DFT results

- BaPbZr2O6 in Cmcm: MACE-MPA-0 (machine-learned potential) lowest optical phonon frequency at Γ (imaginary shown as negative) -42.50 cm^-1
- tetragonal Cu2ZnZrS4 in I-4, #82: GGA-PBE lowest optical phonon frequency at Γ (imaginary shown as negative) 68.57 cm^-1
- orthorhombic NbW in Cmmm, #65, -0.75% uniaxial deformation along [010]: optB88-vdW lowest optical phonon frequency at Γ (imaginary shown as negative) 159.1 cm^-1
- wurtzite LiCl, [0001], [11-20] shear strain component = +4.5%: PBE+D3 lowest optical phonon frequency at Γ (imaginary shown as negative) 72.81 cm^-1, relative permittivity εr (electronic contribution, averaged over directions) 2.500, n_avg (long-wavelength limit, mean over directions) 1.581 [experiment: unstrained LiCl (Fm-3m): electronic permittivity 2.78, refractive index 1.662 (at 589 nm, 298 K)]
- cubic Eu3FeO in Pm-3m, #221: SevenNet-0 (machine-learned potential) lowest optical phonon frequency at Γ (imaginary shown as negative) -50.66 cm^-1
- orthorhombic PdFe2 in Immm, #71: EAM (force field) (remark: doubtful: it relaxed to a cell whose proportions differ from the given one's by over 8%) lowest optical phonon frequency at Γ (imaginary shown as negative) 182.1 cm^-1
- cubic RbCdF3: PBE+D4 lowest optical phonon frequency at Γ (imaginary shown as negative) 60.03 cm^-1, relative permittivity εr (electronic contribution, averaged over directions) 2.394, n_avg (long-wavelength limit, mean over directions) 1.547, optical anisotropy Δn (ne − no) 0.000
- NbTeSe, ultrathin sheet: LDA lowest optical phonon frequency at Γ (imaginary shown as negative) 107.0 cm^-1
- wurtzite InSb in P63mc, +1.5% uniaxial strain along [1-100]: r²SCAN lowest optical phonon frequency at Γ (imaginary shown as negative) 31.94 cm^-1
- Ag2HgI4 in I-4: GGA-PBEsol lowest optical phonon frequency at Γ (imaginary shown as negative) 28.13 cm^-1
- half-Heusler YPtBi, -1.5% (111) biaxial strain: PET-OMat-S (machine-learned potential) lowest optical phonon frequency at Γ (imaginary shown as negative) 108.0 cm^-1
- TiNbC2 in P4/mmm: PET-OMat-S (machine-learned potential) lowest optical phonon frequency at Γ (imaginary shown as negative) 250.1 cm^-1